Crystal & Space group & Case & Method & Computed band gap E$_g$ [eV] & measured \\
\hline
orthorhombic FeIn & Cmmm, No. 65 & - & HISS & 0.00 & - \\
monoclinic AgGa$_2$Rh$_3$ & P2/m, No. 10 & - & optB88-vdW & 0.00 & - \\
orthorhombic AuKO$_2$ & Cmcm, No. 63 & -0.75% (001) biaxial strain & DSH & 5.19 & - \\
AcAgOSe & P4/nmm & +1% biaxial strain in the (110) plane & HISS & 2.36 & - \\
trigonal CsIO$_6$Pt & P312, No. 149 & - & mTASK & 2.96 & - \\
La3YLu2Sb3Bi3 & Cm & - & HSE06 & 0.00 & - \\
orthorhombic LaZr$_3$ & Pmm2, No. 25 & - & sX-LDA & 0.00 & - \\
monoclinic BeMg$_3$S$_3$Se & Cm, No. 8 & - & r2SCAN & 3.51 & - \\
cubic HRb & Pm$\bar{3}$m, No. 221 & - & HSE06 & 3.28 & HRb (Fm-3m): band gap 4.91 eV (powder, optical transmission) \\
orthorhombic Al$_5$AsPSb$_3$ & Imm2, No. 44 & P = 1 GPa & HISS+SOC & 1.53 & - \\
orthorhombic ordered ZnS$_{0.4}$Se$_{0.6}$ & Imm2, No. 44 & - & HSE12s & 2.83 & ZnS0.4Se0.6 (alloy, F-43m): band gap 2.83 eV (film, optical transmittance) \\
orthorhombic ordered Mg$_{0.75}$Cd$_{0.25}$O & Imm2, No. 44 & at the lattice parameters of Mg$_3$ZnO$_4$ & r2SCAN & 2.61 & - \\
sphalerite (SZn) & - & +1% (111) biaxial strain & HSE06 & 3.27 & unstrained SZn (β, F-43m): band gap 3.6 eV (0 K) \\
B2PAs & P-4m2 & +3% shear strain between [100] and [001] & HSE06 & 1.60 & - \\
face-centered cubic Au & - & ε_[110] = +2%, uniaxial & r2SCAN & 0.00 & unstrained Au (Fm-3m): band gap 0 eV (a metal, no gap) \\
Sr2SbBr & P4/mmm & - & revM11 & 4.50 & - \\